Computed values

Task: estimate the DFT (r2SCAN) result for Pb substituting for Ti (8-fold site) in Ti5Si3 [P63/mcm] (1 in 30).
Answer: DOS near E$_{F}$ (about ±0.4 eV) 0.674 states/eV per atom

Q: What does GAM give for the (100) surface of NbPt [Pmma] (6.9 Å film) (remark: doubtful: it includes the strain energy of another functional's geometry)?
A: The surface energy σ is 2.29 J/m^2.

Q: What does DFT (PBEsol) give for Ni$_{5}$Sn(100) [Cmmm, #65] (3.7-Å-thick slab)?
A: The vacuum work function is 4.76 eV.

Q: What does DFT (r2SCAN) give for NbAu(110) [P4/mmm, #123] (8.0-Å-thick slab)?
A: The average nearest-neighbor distance is 2.810 Å, the z$_{max}$ − z$_{min}$ of the slab's atomic positions is 6.024 Å and the minimum interatomic distance is 2.767 Å.

Task: estimate the PET-OMat-S+D3(BJ) (machine-learned potential) result for a neutral Zn-on-Cd antisite (site 3 of 4) in MgCd4Zn3S8 [Cm] (32-atom cell, from the pure elements).
Answer: E$_{f}$ -0.40 eV

Q: What does v2-sregTM give for Dy$_{2}$AuAl$_{6}$Si$_{4}$ [R$\bar{3}$m, #166] (remark: not the ground state)?
A: The total magnetic moment per atom is 0.69 μB per atom.

Task: estimate the DFT (PBEsol) result for a titanium dopant on a zirconium site (Ti$_{Zr}$) (11-fold site) in Hf$_{2}$Zr$_{7}$ [P$\bar{6}$2m, #189] (1 out of 21).
Answer: substitution energy 0.13 eV

Q: What does r2SCAN+rVV10 give for the (100) surface of MnAu2Ag6 [C2/m] (11.7 Å film)?
A: The surface energy σ is 1.40 J/m^2.

Task: estimate the DFT (PBEsol) result for CoAgCu$_{4}$(110) [P4mm, #99] (3.7-Å-thick slab).
Answer: vacuum work function 4.76 eV

Q: What does DFT (r2SCAN) give for Rh$_{2}$AsBi(100) [P2$_{1}$/c, #14] (7.6-Å-thick slab)?
A: The DOS near E$_{F}$ (about ±0.2 eV) is 0.641 states/eV per atom.

Q: What does DFT (r2SCAN) give for a neutral molybdenum vacancy (V$_{Mo}$) (14-fold site) in Ta$_{5}$Mo$_{4}$Fe [P4/mmm, #123] (40-atom supercell, referenced to the pure elements)?
A: The E$_{f}$ is 3.34 eV.

Task: estimate the DFT (PBEsol) result for EuZn2Sb2 [P-3m1] (under -2% of biaxial strain in the (0001) plane (on the ordered crystal's own axes)).
Answer: unit-cell parameter a 4.388 Å and c 7.393 Å
As measured, unstrained EuZn2Sb2 (trigonal, P-3m1) has a = 4.487, c = 7.612 Å (single crystal, single-crystal X-ray diffraction).

Q: What does DFT (r2SCAN) give for the (001) surface of Na4UO5 [I4/m] (4.6 Å film)?
A: The electron affinity χ is 2.08 eV.

Task: estimate the N12 result for Ga2MnO8W [Cmmm, orthorhombic].
Answer: max. atomic spin moment m$_{s}$ 2.587 μ_B

Task: estimate the DFT (r2SCAN) result for a barium dopant on a cesium site (Ba$_{Cs}$) in Cs$_{2}$PdH$_{2}$ [I4/mmm, #139] (1 out of 10).
Answer: substitution energy -0.35 eV

Q: What does SCAN+rVV10 give for a neutral tin vacancy (V$_{Sn}$) in Na$_{2}$MnSnSe$_{4}$ [I$\bar{4}$, #82] (32-atom supercell, referenced to the pure elements) (remark: doubtful: it includes the strain energy of another functional's geometry)?
A: The E$_{f}$ is 4.08 eV.